Simulation summary

- tetragonal Ba2Ag (I4/mmm): r²SCAN+SOC density of states within about 0.2 eV of the Fermi energy 0.939 states/eV per atom, average v_F 3.914 10⁵ m/s
- cubic tantalum metal (Im-3m), +1.2% uniaxial strain along [111]: DFT (PBEsol) density of states within about 0.2 eV of the Fermi energy 1.344 states/eV per atom, average v_F 5.990 10⁵ m/s, direction-averaged ω_p 9.059 eV, basal-plane Drude plasma energy ħω_p 9.064 eV, intraband plasma energy for polarisation parallel to the c axis 9.048 eV, mean ρ_0 × λ over crystal directions 4.127 10⁻¹⁶ Ω m²; vs expt.: unstrained Ta (Im-3m): plasma energy = 7.2 eV (295 K, Drude fit)